compound & symmetry & system & functional & result & observed \\
\hline
MnCaPH & #129 & - & r2SCAN+rVV10 & magnetization M 0.00 μB/atom & - \\
PdRb₂O₂ & #71 & - & GGA-PBE & magnetization M 0.00 μB/atom & - \\
beryllium fluoride (BeF₂) & #44 & - & GGA-PBE & magnetization M 0.00 μB/atom & - \\
barium metaniobate (BaNb₂O₆) & #193 & - & r²SCAN & computed bandgap energy 3.82 eV & BaNb2O6 (C2221): band gap = 3.84 eV (powder, diffuse reflectance) \\
WZnNa₂O₅ & #129 & - & r²SCAN & magnetization M 0.00 μB/atom & - \\
OsW₃ & #223 & - & r²SCAN & E_f 0.06 eV atom⁻¹ & - \\
ordered KTe₀.₅Se₀.₅ & #156 & - & r2SCAN+rVV10 & mean atomic volume 37.5 Å³/atom & - \\
Mn₂RaO₄ & #65 & - & r²SCAN & volumetric mass density 6.90 g cm⁻³; E_hull (compound itself excluded from the hull) 261 meV/atom; cohesive energy 4.87 eV atom⁻¹ & - \\
PbEu₂ & #62 & - & r²SCAN & E_f -0.69 eV atom⁻¹ & - \\
GdAs & Fm-3m & - & r2SCAN+rVV10 & mean atomic volume 25.2 Å³/atom & volume = 25.08 Å³/atom (diffraction) \\
VOsRuO₆ & #102 & - & r²SCAN & magnetization M 0.21 μB/atom & - \\
Zn2InGaO5 & P63/mmc & - & r²SCAN & computed bandgap energy 1.77 eV & band gap = 3.16 eV (powder, diffuse reflectance) \\
Ac3Au3As4 & I-43d & - & HSE & computed bandgap energy 0.65 eV & - \\
FeCrScSi₂ & #129 & double counting: fixed, kelvin: 600 & PBEsol+DMFT at 600 K with a fixed double counting & percentage of magnetic-ion-derived states at the poorer edge of the DMFT gap Eg, reported as 0 if Eg is zero or set by a wide band 0.0 % & - \\
MoV₂O₆F₄ & #42 & - & r2SCAN+rVV10 & computed bandgap energy 0.00 eV & - \\
Cu₂B₂O₅ & #2 & - & r²SCAN & largest local moment 0.70 μ_B; spontaneous magnetization 0.00 T; ferromagnetic stabilization energy relative to the lowest competing magnetic order -13 meV per magnetic atom & - \\
TlRb₃AsTe₄ & #143 & - & r2SCAN+rVV10 & E_f -0.72 eV atom⁻¹ & - \\
MnMg₂H₇ & #63 & - & r²SCAN & E_f -0.21 eV atom⁻¹ & - \\
lithium hexafluorogermanate (Li₂GeF₆) & #162 & - & r²SCAN & volumetric mass density 3.85 g cm⁻³; cohesive energy 4.32 eV atom⁻¹ & - \\
TcGdO₄Br₂ & #119 & - & r2SCAN+rVV10 & computed bandgap energy 2.00 eV & - \\
Li3Ti4C & R-3m & - & GGA-PBEsol & mean atomic volume 16.4 Å³/atom & - \\
Mn₄LaB₄ & #86 & - & GGA-PBE & computed bandgap energy 0.00 eV & - \\
ScNaS₂ & #166 & - & HSE & computed bandgap energy 2.69 eV & - \\
double perovskite Ba₂NaIO₆ & - & - & r2SCAN+rVV10 & volumetric mass density 6.04 g cm⁻³; E_hull (compound itself excluded from the hull) -87 meV/atom; cohesive energy 4.50 eV atom⁻¹ & - \\